cubic Ag2O (space group Pn-3m), -1.5% biaxial strain in the (001) plane; PBE; computed bandgap 0.00 eV [lab value: unstrained Ag2O (Pn-3m): band gap 1.2 eV (300 K)]
YSc4In3N8 (space group Pm), +1% biaxial strain in the (001) plane; PBEsol; computed bandgap 1.12 eV
ordered Hf0.5Zr0.25Ti0.25S2 (space group #10), +3% uniaxial strain along [010]; HSE06; computed bandgap 1.15 eV
Co2ZrSi2 (space group #139); RPBE; computed bandgap 0.00 eV
Ti2N2O (space group #36); HSE06; computed bandgap 3.26 eV
HfTa3Si4 (space group #47); RPBE; computed bandgap 0.00 eV
ordered Ba0.5Sr0.5Cd2As2 (space group #164), at 0.5 GPa; PBE0@PBE; computed bandgap 1.44 eV
ordered Cd0.2Zn0.8Se (space group #119); PBEsol; computed bandgap 0.99 eV [lab value: Cd0.2Zn0.8Se (alloy, zincblende, F-43m): band gap 2.37 eV (film, 300 K, spectroscopic ellipsometry)]
LiCaSb (space group #129), +3% biaxial strain in the (001) plane; HSE06; computed bandgap 1.50 eV
Si4C3Ge (space group P3m1); rSCAN; computed bandgap 0.00 eV
AgLi2N (space group #123); PBE; computed bandgap 0.24 eV
InBAs2 (space group #156), on the lattice of InBP2; LDA; computed bandgap 0.00 eV